Calculated properties

r2SCAN meta-GGA predicts that CaFCl (No. 194) has a volume of 18.1 Å³ per atom. In the lab, CaFCl (P4/nmm) shows a volume of 17.23 Å³/atom (diffraction).

EAM (force field) gives intermetallic Ti2CuAl3 (No. 8) a volume of 16.3 Å³ per atom.

PET-OMat-S (machine-learned potential) predicts that RuRh2 (P-3m1) has a volume of 14.0 Å³ per atom.

DFT (PBE) gives La2ScAlO6 (R-3) a volume of 12.3 Å³ per atom.

PBEsol+D3(BJ) gives AlIn2GaP4 (aluminum indium gallium phosphide) (No. 111) a volume of 22.2 Å³ per atom.

SevenNet-l3i5+D3(BJ) (machine-learned potential) gives 3R-MoS2 (R3m) a volume of 17.3 Å³ per atom. As measured, it has a volume of 17.68 Å³/atom (diffraction).

DFT-LDA gives Bi5Sb3Te3Se3 (No. 8) a volume of 30.4 Å³ per atom.

DFT (PBEsol) gives C14 ZrAl2 a volume of 17.3 Å³ per atom.

SevenNet-0 (machine-learned potential) predicts that HfZrNbN3 (hafnium zirconium niobium nitride) (No. 156) has a volume of 11.7 Å³ per atom.

r2SCAN meta-GGA gives fergusonite LaNbO4 a volume of 14.0 Å³ per atom. Experimentally, it has a volume of 13.85 Å³/atom (diffraction).

PBE+D3(BJ) predicts that CuAl2S4 (copper aluminum sulfide) (No. 160) has a volume of 18.4 Å³ per atom.

SevenNet-l3i5 (machine-learned potential) gives ordered In1.5Ga0.5O3 (No. 146) a volume of 12.4 Å³ per atom.

PET-MAD-S 1.6+D3(BJ) (machine-learned potential) gives B1 KF a volume of 18.5 Å³ per atom. When it is measured, the volume is 19.11 Å³/atom (diffraction).

DFT (PBE) predicts that β-brass (CuZn) (Pm-3m) has a volume of 13.0 Å³ per atom. Measurements on it find a volume of 12.77 Å³/atom (diffraction).

PET-MAD-S 1.6 (machine-learned potential) predicts that wurtzite Si0.5Ge0.5 has a volume of 21.4 Å³ per atom.

DFT (PBE) predicts that ScAuGa (P63mc) has a volume of 18.6 Å³ per atom.